First-principles data

SnGe6STe6 (Cm), neutral Ge vacancy (site 3 of 6), 42-atom cell by HSE06 -> calculated maximum gap around the Fermi energy 0.568 eV, calculated energy gap between occupied and unoccupied states 0.000 eV
zinc-blende SiGe by HSE06 -> calculated maximum gap around the Fermi energy 1.226 eV, calculated energy gap between occupied and unoccupied states 1.226 eV; vs experiment: Si0.5Ge0.5 (alloy, amorphous): optical gap = 1.45 eV (film, hydrogenated a-Si,Ge:H, about 50 at.% Ge, glow discharge, Tauc plot)
rhombohedral Y3NO3 (R-3m), substitutional As impurity at the N site (As_N), 1 out of 4 by DD-r2SCANH -> calculated maximum gap around the Fermi energy 3.110 eV, calculated energy gap between occupied and unoccupied states 3.110 eV
monoclinic Pb7Se5Te2 (C2/m), substitutional Ga impurity at the Pb site (Ga_Pb) (site 1 of 4), 1 out of 21 by HSE06 -> calculated maximum gap around the Fermi energy 0.338 eV, calculated energy gap between occupied and unoccupied states 0.000 eV
In7AlP4As4 (Pm), Si substituting for As (site 3 of 4), 25% Si by HSE06 -> calculated maximum gap around the Fermi energy 0.318 eV, calculated energy gap between occupied and unoccupied states 0.000 eV
orthorhombic CdHg4Zn3Te8 (Cmm2) by HSE06 -> calculated maximum gap around the Fermi energy 0.841 eV, calculated energy gap between occupied and unoccupied states 0.841 eV
Al6As5Sb (R3), P substituting for Sb, 1 in 4 by B1WC -> calculated maximum gap around the Fermi energy 2.309 eV, calculated energy gap between occupied and unoccupied states 2.309 eV
tetragonal Na2H4AlO4Cl (P4/nmm), substitutional N impurity at the O site (N_O), 1 out of 16 by GW (G0W0@r2SCAN) (remark: doubtful) -> calculated maximum gap around the Fermi energy 5.242 eV
tetragonal InAl3P2As2 (P-4m2) by r2SCAN -> calculated maximum gap around the Fermi energy 1.666 eV, calculated energy gap between occupied and unoccupied states 1.666 eV
SnGe2Si5 (P-42m) by HSE06 -> calculated maximum gap around the Fermi energy 0.718 eV, calculated energy gap between occupied and unoccupied states 0.718 eV
orthorhombic MgHg3Se2Te2 (Cmm2), substitutional S impurity at the Se site (S_Se), 1 out of 8 by evGW0@r2SCAN -> calculated maximum gap around the Fermi energy 0.473 eV, calculated energy gap between occupied and unoccupied states 0.473 eV
Hf3S2Se3Te (Cm), neutral Te interstitial, 27-atom cell by r2SCAN+D3(BJ) -> calculated maximum gap around the Fermi energy 0.571 eV, calculated energy gap between occupied and unoccupied states 0.571 eV
orthorhombic KSn2I5 (Fmmm) by HSE06 -> calculated maximum gap around the Fermi energy 2.105 eV, calculated energy gap between occupied and unoccupied states 2.105 eV
monoclinic AgAuS2 (P21/c), substitutional Se impurity at the S site (Se_S) (3-fold site), 6.25% Se substitution by HSE06 -> calculated maximum gap around the Fermi energy 1.121 eV, calculated energy gap between occupied and unoccupied states 1.121 eV
CuAlSTe (Cc), Se substituting for Te, 1 in 10 by HSE06 -> calculated maximum gap around the Fermi energy 2.441 eV, calculated energy gap between occupied and unoccupied states 2.441 eV
Ga4GeSb2Te (I-42m), Sn substituting for Sb, 1 in 10 by r2SCAN -> calculated maximum gap around the Fermi energy 0.444 eV, calculated energy gap between occupied and unoccupied states 0.000 eV
orthorhombic IrIn2BiO8 (Cmmm) by r2SCAN+D3(BJ) (remark: not the ground state) -> calculated maximum gap around the Fermi energy 0.413 eV
orthorhombic CN (Pnnm), substitutional Cl impurity at the N site (Cl_N), 1 out of 16 by evGW0@r2SCAN -> calculated maximum gap around the Fermi energy 1.656 eV, calculated energy gap between occupied and unoccupied states 1.656 eV
Al2PAs (R3) by HSE06 -> calculated maximum gap around the Fermi energy 1.395 eV, calculated energy gap between occupied and unoccupied states 1.395 eV
rhombohedral Ba2LaRuO6 (R-3) by HSE06 (remark: not the ground state) -> calculated maximum gap around the Fermi energy 2.260 eV, calculated energy gap between occupied and unoccupied states 2.260 eV, largest single-site spin moment (m_max) 1.905 μ_B; vs experiment: Ba2LaRuO6 (P-1): ordered moment = 1.96 μB (powder, for Ru, neutron diffraction)
hexagonal La2LuScO6 (P-6m2), substitutional F impurity at the O site (F_O) (next to 3 Lu), 1 out of 24 by HSE06 (remark: doubtful: the cell, or its vacuum, may be too small for this result) -> calculated maximum gap around the Fermi energy 2.906 eV, calculated energy gap between occupied and unoccupied states 1.302 eV
monoclinic Zn7S4Se3 (Cm) by DD-RSH-CAM -> calculated maximum gap around the Fermi energy 3.150 eV, calculated energy gap between occupied and unoccupied states 3.150 eV
monoclinic Sn3Ge5Se5Te3 (Cm), neutral Se vacancy (V_Se) (site 4 of 4), 32-atom supercell by DD-RSH-CAM -> calculated maximum gap around the Fermi energy 0.623 eV, calculated energy gap between occupied and unoccupied states 0.623 eV
orthorhombic KAu2PSe4 (I222) by HSE06 -> calculated maximum gap around the Fermi energy 1.761 eV, calculated energy gap between occupied and unoccupied states 1.761 eV